| crystal | space group | system | theory | remark | result | experiment |
|---|---|---|---|---|---|---|
| monoclinic HgCdTe2 | P21/c, #14 | freestanding sheet, 2 layers | LDA | - | valence band maximum below the vacuum level 5.28 eV | - |
| rhombohedral Cu12PtCo | R-3, #148 | - | PBEsol+DMFT | not the ground state | largest lasting magnetic moment of any d shell in the paramagnetic regime 1.181 Bohr magnetons; max. d-shell μ_inst 1.661 Bohr magnetons; quasiparticle mass enhancement factor m*/m_b 2.330 | - |
| CaMgP2Se6 | R3 | sheet, 4 layers | HSE06+D3 | - | calculated VBM–CBM gap 3.16 eV | - |
| hexagonal BiAgCa | P63mc, #186 | (10-10)-oriented surface, 12.5 Å film | BEEF-vdW | - | calculated VBM–CBM gap 0.00 eV | - |
| cubic BaSiF6 | Fm-3m, #225 | - | rev-vdW-DF2 | - | atomic volume 20.4 Å³/atom | BaSiF6 (R-3m): volume 13.08 Å³/atom (diffraction) |
| orthorhombic Zn2Mg5Sr | Immm, #71 | - | r2SCAN | - | unit cell dimension a 4.276 Å; unit-cell parameter b 8.296 Å; lattice constant c 10.73 Å | - |
| monoclinic NaSbSe2 | C2/m, #12 | - | HSE06+BSE | - | median of the energy distribution of optical transitions 3.061 eV | - |
| tetragonal IrSrGe3 | I4mm, #107 | neutral Sr vacancy (VSr), 25-atom cell, from the pure elements | PBEsol | - | energy of formation 3.96 eV | - |
| hexagonal ZrHfCTe | P63mc, #186 | neutral Te antisite on the Hf site (TeHf), 32-atom cell, from the pure elements | r2SCAN | - | energy of formation 5.79 eV | - |
| orthorhombic AlRh5 | Cmmm, #65 | - | HSE03 | - | DOS within ~0.4 eV of E_F 0.820 states/eV per atom | - |
| trigonal CoRhSrO6 | P312, #149 | - | AM05+U | - | DOS within ~0.4 eV of E_F 0.732 states/eV per atom; spin polarization ratio near the Fermi energy -3.40 %; max. atomic spin moment m_s 0.569 Bohr magnetons | - |
| monoclinic Bi4Sc2Ba3 | C2/m, #12 | - | PBEsol | - | lowest ω_opt(Γ) (< 0 if imaginary) 37.79 cm-1 | - |
| rhombohedral Ni3Pd2Co3 | R3m, #160 | - | PET-OMat-S (machine-learned potential) | - | lowest ω_opt(Γ) (< 0 if imaginary) 48.35 cm-1 | - |
| orthorhombic AuPdBaGe2 | Cmme, #67 | Sr at the Ba position (SrBa), 1 in 6 | r2SCAN+SOC | - | DOS within ~0.4 eV of E_F 0.466 states/eV per atom | - |
| La2PdIn2 | C2/m | (110) surface, 11.2 Å film | r2SCAN+SOC | - | DOS within ~0.2 eV of E_F 0.776 states/eV per atom | - |
| monoclinic SnSi2Ge3 | Cc, #9 | - | GW (G0W0@HSE06) | - | calculated largest spacing between adjacent energy levels near the Fermi level 0.822 eV; calculated HOMO-LUMO gap 0.822 eV | - |